{"compound": "orthorhombic GeHfO8Si2(010) surface", "space_group": "Cmm2, orthorhombic", "system": "9.5 Å film", "method": "HISS", "computed minimum direct energy gap [eV]": 5.260}
{"compound": "RbNa5As2", "space_group": "Immm", "system": "(010) surface, 4.5 Å film", "method": "HSE", "computed minimum direct energy gap [eV]": 0.917}
{"compound": "orthorhombic Ag2RaS4Sn(010) surface", "space_group": "I222, orthorhombic", "system": "7.2 Å film", "method": "HSE12s", "computed minimum direct energy gap [eV]": 2.845}
{"compound": "monoclinic Br2ClIn", "space_group": "C2, monoclinic", "method": "HLE17", "computed minimum direct energy gap [eV]": 3.409}
{"compound": "trigonal Se3Sn2Sr(10-10) surface", "space_group": "P-3m1, trigonal", "system": "7.4 Å film", "method": "HSE", "computed minimum direct energy gap [eV]": 0.903}
{"compound": "tetragonal ordered Ba0.25Ca0.75Se(110) surface", "space_group": "P4/mmm, tetragonal", "system": "6.1 Å film", "method": "HSEsol", "computed minimum direct energy gap [eV]": 3.030}
{"compound": "monoclinic ordered Hf0.25Zr0.75S2", "space_group": "P2/m, monoclinic", "system": "two-dimensional crystal, 2 layers", "method": "HSE06+D3(BJ)", "computed minimum direct energy gap [eV]": 1.966, "hole effective mass (harmonic mean over directions) [m_0]": 0.275}
{"compound": "orthorhombic N3TaZr(100) surface", "space_group": "Pnma, orthorhombic", "system": "8.6 Å film", "method": "DFT-LDA", "computed minimum direct energy gap [eV]": 0.703}
{"compound": "monoclinic NiPS(010) surface", "space_group": "P2_1/c, monoclinic", "system": "10.9 Å film", "method": "HSE12s", "remark": "doubtful", "computed minimum direct energy gap [eV]": 0.292}
{"compound": "monoclinic Ga2SSe2(010) surface", "space_group": "Cm, monoclinic", "system": "11.3 Å film", "method": "HSE", "computed minimum direct energy gap [eV]": 2.794}
{"compound": "orthorhombic ordered SnS0.5Te0.5(010) surface", "space_group": "Pmc2_1, orthorhombic", "system": "13.8 Å film", "method": "HSE", "remark": "doubtful: the cells may differ in a second way, such as a distortion that only some of them made, so their differences needn't come from the stated change", "computed minimum direct energy gap [eV]": 0.868}
{"compound": "monoclinic Hf4PtS10", "space_group": "C2/m, monoclinic", "system": "two-dimensional crystal, 2 layers", "method": "HSE06+D3(BJ)", "computed minimum direct energy gap [eV]": 2.063}
{"compound": "monoclinic HfPt2S2Se4", "space_group": "C2/m, monoclinic", "system": "two-dimensional crystal, 2 layers", "method": "HSE06+D3", "remark": "doubtful: the cells may differ in a second way, such as a distortion that only some of them made, so their differences needn't come from the stated change", "computed minimum direct energy gap [eV]": 1.920}
{"compound": "orthorhombic ordered AgGe0.5Si0.5S2(110) surface", "space_group": "Pmn2_1, orthorhombic", "system": "10.3 Å film", "method": "DFT-LDA", "computed minimum direct energy gap [eV]": 1.944}
{"compound": "rhombohedral Bi2Se2Te", "space_group": "R3m, rhombohedral", "system": "two-dimensional crystal, 1 layer", "method": "r2SCAN+D3(BJ)", "computed minimum direct energy gap [eV]": 1.543, "experiment": "bulk Bi2Se2Te (alloy, R-3m): band gap 0.25 eV (ARPES at 10-80 K)"}
{"compound": "rhombohedral AuNSr2(11-20) surface", "space_group": "R-3m, rhombohedral", "system": "7.6 Å film", "method": "GGA-PBEsol", "computed minimum direct energy gap [eV]": 0.366}
{"compound": "orthorhombic S2Sc2Te", "space_group": "Immm, orthorhombic", "method": "HISS", "computed minimum direct energy gap [eV]": 2.578}
{"compound": "monoclinic AlBN2(010) surface", "space_group": "Pc, monoclinic", "system": "11.3 Å film", "method": "HISS", "computed minimum direct energy gap [eV]": 5.248}
{"compound": "orthorhombic InScSe3Zn(110) surface", "space_group": "Cmcm, orthorhombic", "system": "7.5 Å film", "method": "vdW-DF", "computed minimum direct energy gap [eV]": 2.037}
{"compound": "SrZrSe3", "space_group": "Pnma", "system": "(010) surface, 3.9 Å film", "method": "N12", "computed minimum direct energy gap [eV]": 1.619}
{"compound": "triclinic AsCaP2", "space_group": "P-1, triclinic", "method": "HSE", "computed minimum direct energy gap [eV]": 0.404}
{"compound": "monoclinic FeSbTe(001) surface", "space_group": "P2_1/c, monoclinic", "system": "11.7 Å film", "method": "r²SCAN", "remark": "doubtful: the gap is so narrow that the bands may be crossed or inverted", "computed minimum direct energy gap [eV]": 0.051}
{"compound": "CdZn4S2Te3", "space_group": "Cm", "system": "(010) surface, 6.2 Å film", "method": "HISS", "computed minimum direct energy gap [eV]": 3.132}
{"compound": "Mg2Cd2S3Te", "space_group": "P3m1", "system": "(11-20) surface, 4.2 Å film", "method": "vdW-DF2", "computed minimum direct energy gap [eV]": 2.401}